Simulation summary

formula  space group  observed  method  volume [Å³/atom]
BaPd2Zn3  Cmcm  -  r²SCAN  19.9
Sc2C  R-3m  -  r²SCAN  17.7
K₄Ag₂AsP  Amm2  -  r2SCAN+rVV10  28.2
KAg₅Cl₆  C2/m  -  r²SCAN  22.6
VRhGa₂  Fm3̄m  -  r²SCAN  14.0
HfVAu₄  P4/mmm  -  r²SCAN  17.6
MgInSn₂  Cmcm  -  r²SCAN  26.6
NiRh₂Cu  Pmm2  -  r²SCAN  12.6
Rb₂MgZnBi₂  Ibam  -  r2SCAN+rVV10  33.6
UReB₃  P6₃/mmc  volume 11.40 Å³/atom (diffraction)  r²SCAN  11.3
RhSnAs  P2₁/c  -  r²SCAN  20.0
ScMgAuIn  F-43m  -  r²SCAN  19.9
CsAgScTe₃  P2₁/m  -  r2SCAN+rVV10  34.1
C₂₂H₈F₁₄N₂O₄  P1̄  -  r2SCAN+rVV10  10.0
Y2GaSn  P21/m  -  r²SCAN  25.7
Ca₃NiGa₃Ge₂  P6̄2m  -  r²SCAN  19.6
Ir₄Sn₃Si  Pm  -  r²SCAN  18.1
SrSO3  Pnma  -  r²SCAN  14.1
La₂PSe  Pmmn  -  r2SCAN+rVV10  27.9
CsWCl₆  C2/c  volume 28.68 Å³/atom (diffraction)  r2SCAN+U+rVV10  27.8
SrBi₇Ti₆O₂₄  P1  -  r²SCAN  12.9
Y2Pd5Ga3  Cmc21  -  r²SCAN  17.4
KPdNp₂S₄  Cmcm  -  r²SCAN  24.1
Ni₂AsP  P2₁/c  -  r²SCAN  13.4